ScSn₂ (space group Cmcm, orthorhombic) by DFT-PBEsol (remark: without LO-TO splitting) → highest zone-center phonon 221 cm-1
calcium trisulfide (space group Aea2, orthorhombic), -1.5% (001) biaxial strain by GAM (remark: without LO-TO splitting) → highest zone-center phonon 542 cm-1
ScSbSe₃ (space group P2₁/m, monoclinic), -1% [100] uniaxial strain by r2SCAN+D3(BJ) (remark: without LO-TO splitting) → highest zone-center phonon 269 cm-1
Cs₂Li₃At₅ (space group C2/m, monoclinic), biaxially strained by +3.6% in the (100) plane, cell otherwise fixed by DFT-HSE06 (remark: without LO-TO splitting) → highest zone-center phonon 272 cm-1
SnGe2Si5 (space group Pmm2) by DFT-r2SCAN (remark: without LO-TO splitting) → highest zone-center phonon 468 cm-1
Co₄NiPtGa₆ (space group I4/mmm, tetragonal), under 5 GPa by PET-OMat-S (machine-learned potential) (remark: without LO-TO splitting) → highest zone-center phonon 285 cm-1
sodium lithium sulfate (space group I4̄, tetragonal) by DFT-r2SCAN (remark: without LO-TO splitting) → highest zone-center phonon 1116 cm-1
dipotassium disulfide (space group P6₃/mmc, hexagonal) by DFT-r2SCAN (remark: without LO-TO splitting) → highest zone-center phonon 455 cm-1
Mg3AsCl3 (space group Pm-3m) by DFT-PBEsol (remark: without LO-TO splitting) → highest zone-center phonon 301 cm-1
MgHgZn2S4 (space group R3m) by DFT-r2SCAN (remark: without LO-TO splitting) → highest zone-center phonon 381 cm-1
Mg3V2O8 (space group Cmce), +1% biaxial strain in the (100) plane by DFT-PBEsol (remark: without LO-TO splitting) → highest zone-center phonon 907 cm-1
Al2AsSb (space group P-4m2), +2.4% biaxial strain in the (001) plane by DFT-HSE06 (remark: without LO-TO splitting) → highest zone-center phonon 352 cm-1
CdO (space group R3m), +1% uniaxial strain along [0001] by DFT-r2SCAN (remark: without LO-TO splitting) → highest zone-center phonon 464 cm-1 [measured: unstrained CdO (rocksalt, Fm-3m): highest zone-centre phonon 262 cm⁻¹ (infrared measurements)]
CdI2-type hafnium(IV) selenide, -0.8% [112̄0] uniaxial strain by PET-OMAD-S+D3(BJ) (machine-learned potential) (remark: without LO-TO splitting) → highest zone-center phonon 225 cm-1
BaAu₂ (space group P6/mmm, hexagonal), in the unit cell of BaCu₂ by DFT-PBEsol (remark: without LO-TO splitting) → highest zone-center phonon 224 cm-1
Ca₂CuPtN (space group P4/mmm, tetragonal) by DFT-r2SCAN (remark: without LO-TO splitting) → highest zone-center phonon 710 cm-1